| crystal | space group | system | method | remark | result | lab value |
|---|---|---|---|---|---|---|
| AlSrGeH | No. 156 | (10-10)-plane biaxial strain: +1% | PBEsol | - | direction-averaged hole mass m<sub>h</sub> (harmonic mean) 0.839 m_0; E(ε) − E(0) 1.137 meV/atom; average in-plane stress (tensile positive) 1.018 GPa | - |
| ordered ZnSe<sub>0.5</sub>Te<sub>0.5</sub> | No. 160 | R3m ordering, 12% unlike pairs | HSE06 | - | energy difference ΔE with respect to the R3m arrangement having 25% dissimilar-atom pairs -0.706 meV/atom | - |
| Sr<sub>2</sub>TeSe<sub>2</sub> | No. 139 | under 2 GPa | AM05 | - | electron effective mass 0.31 m_0 | - |
| Ge<sub>2</sub>N<sub>2</sub>O | No. 36 | +3.38% [100]/[010] shear strain | LDA | doubtful | direction-averaged hole mass m<sub>h</sub> (harmonic mean) 1.497 m_0 | - |
| V3W2C2N3 | R3m | - | r²SCAN | - | density 10.31 g cm⁻³; average nearest-neighbor distance 2.081 Å; lattice parameter a 2.941 Å; c 37.84 Å; ⟨d<sub>NN</sub>⟩ (W site, 6-fold coordination) 2.185 Å | - |
| 1T-hafnium disulfide | - | uniaxially strained by +2% along [0001] | HSE06+D3 | - | theoretical direct band gap 2.867 eV; direction-averaged hole mass m<sub>h</sub> (harmonic mean) 0.364 m_0; E(ε) − E(0) 0.338 meV/atom; uniaxial stress σ (positive in tension) 0.400 GPa | - |
| Sc<sub>4</sub>CSeS<sub>2</sub> | No. 2 | (001)-plane biaxial strain: +1.2% | PBEsol | - | average volume per atom 16.8 Å^3/atom | - |
| RhNi<sub>2</sub>Zr<sub>5</sub> | No. 115 | - | PBEsol | - | average volume per atom 17.6 Å^3/atom | - |
| KRbS | No. 62 | - | PBEsol | - | average volume per atom 31.5 Å^3/atom | - |
| C20H12N4S4 | C2/c | at 1 GPa | PET-OMat-S+D3(BJ) (machine-learned potential) | - | average volume per atom 10.3 Å^3/atom | C20H12N4S4 (C2/c) at ambient pressure: volume 11.37 Å³/atom (293 K, diffraction) |
| Cs<sub>2</sub>PoI<sub>6</sub> | No. 225 | (110) biaxial strain, ε<sub>∥</sub> = +4.5%, ε<sub>⊥</sub> = 0 | HSE12 | - | theoretical direct band gap 2.871 eV | - |
| BaRhSi | P213 | - | SevenNet-0 (machine-learned potential) | - | average volume per atom 24.7 Å^3/atom | - |
| PtCo<sub>4</sub>V<sub>2</sub>GeSi<sub>4</sub> | No. 107 | under 2.5 GPa | r²SCAN | - | lattice parameter a 3.789 Å; c 19.37 Å; density 8.568 g cm⁻³; average nearest-neighbor distance 2.405 Å; min. Pt–1NN distance 2.664 Å; longest Pt–neighbour distance in the first coordination sphere 2.726 Å | - |
| AlCrF<sub>6</sub> | No. 123 | parallel spins | WC | - | highest spin magnetic moment among all atomic sites 2.707 μB | - |
| GeBiTe<sub>3</sub> | No. 162 | - | MACE-MPA-0+D3(BJ) (machine-learned potential) | - | lowest optical-branch frequency at the BZ center (negative for an imaginary mode) 27.43 cm^-1 | - |
| YTeF | No. 194 | uniaxially strained by +3.6% along [11-20] | TPSSh | - | theoretical band gap 1.04 eV | - |